Simulation summary

rVV10 gives tetragonal La₂AsF₂Cl [P4mm] (remark: doubtful: the gap is so narrow that the bands may be inverted) a conduction-band effective mass of 0.23 mₑ.
EAM (force field) gives tetragonal CoNi₂Cu [P4mm] (under biaxial strain of -2% in the (001) plane) a V/N of 11.0 Å3/atom.
GW (G0W0 from PBE) predicts that trigonal InGa₃N₄ [P3m1] has a calculated energy band gap of 1.46 eV. When InGa3N4 (alloy, P63mc) is measured, the band gap is 2.55 eV (film, 105 nm, 295 K, optical transmission).
PBE0 gives orthorhombic Cu₂InGaO₄ [Pnnm] a calculated minimum vertical band gap of 2.615 eV.
DFT-PBEsol predicts that rhombohedral InGa₃Al₂N₆ [R3] has a V/N of 11.7 Å3/atom.
vdW-DF-cx gives CoZnO2 [P-6m2] a softest optical mode frequency at q = 0 (negative if unstable) of 45.01 1/cm.
PBE+D3(BJ) gives trigonal BiSb₂S₃ [P3m1] a formation energy of -0.32 eV/atom.
PBE+D3 predicts that 2H-copper indium oxide (under biaxial strain of -3% in the (0001) plane) has a strain energy per atom of 15.25 meV per atom and a direction-averaged in-plane stress σip (positive for tension) of -5.827 GPa.
EAM (force field) gives orthorhombic TiMo [Cmmm] (+2.25% shear deformation between [100] and [010]) (remark: doubtful: it relaxed to a cell whose proportions differ from the given one's by over 8%) a softest optical mode frequency at q = 0 (negative if unstable) of 114.9 1/cm.
DFT-PBE gives hexagonal Hf₃Sn₃N₈ [P-6] a formation energy of -0.54 eV/atom.
PET-OMAD-S (machine-learned potential) gives monoclinic PtNiGeSi [Pm] a V/N of 14.0 Å3/atom.
SCAN predicts that trigonal IrCuAl₃ [P3m1] (remark: doubtful: it includes the strain energy of another functional's geometry) has a formation energy of -0.75 eV/atom.